Calculated properties

| crystal | symmetry | case | lab value | method | result |
|---|---|---|---|---|---|
| MnFePdNi | Pmmm | - | - | DFT-LDA | N(E) within ~0.2 eV of E_F 1.179 states/eV per atom; avg. Fermi velocity v_F 2.664 10⁵ m/s; spin polarization P close to the Fermi level -41.16 %; maximum spin magnetic moment on a single atom 3.256 μ_B |
| Ruddlesden–Popper bilayer strontium ruthenate | I4/mmm | - | - | TPSS | net spin moment 0.34 μB/atom |
| HfWO₄ | Pmn2₁ | - | - | r2SCAN meta-GGA | computed E_gap 0.00 eV |
| Cs4BiTaCl12 | R-3m | -1% biaxial strain in the (0001) plane | - | DFT (PBE) | volume 37.0 Å³/atom |
| CdGeAs₄N₂ | P6̄m2 | - | - | r2SCAN+rVV10 | N(E) within ~0.2 eV of E_F 0.402 states/eV per atom |
| hcp Al | P63/mmc | - | - | LAK | N(E) within ~0.2 eV of E_F 0.367 states/eV per atom; avg. Fermi velocity v_F 15.53 10⁵ m/s |
| HfZrSi₂Se₈ | I4̄m2 | - | - | PBE0 | computed E_gap 2.23 eV |
| rubidium fluoride (RbF) | P6₃/mmc | - | RbF (Fm-3m): volume 22.43 Å³/atom (diffraction) | MS2 | volume 27.8 Å³/atom |
| Mg₃HgO₄ | Cm | - | - | MACE-MPA-0 (machine-learned potential) | formation enthalpy -2.12 eV per atom |
| LaLuAl2O6 | I-42m | - | - | r2SCAN meta-GGA | formation enthalpy -3.62 eV per atom |
| GeSi₅N₈ | Pm | +1.5% biaxial strain in the (001) plane | - | GFN1-xTB (tight binding) | orientationally averaged effective hole mass (harmonic average) 1.808 m₀; strain energy E_s 5.108 meV atom⁻¹; mean in-plane stress (negative in compression) 4.660 GPa |
| Cr₃GeO₈ | Pmmm | - | - | PET-OMat-S (machine-learned potential) | bulk modulus B_0 200 GPa |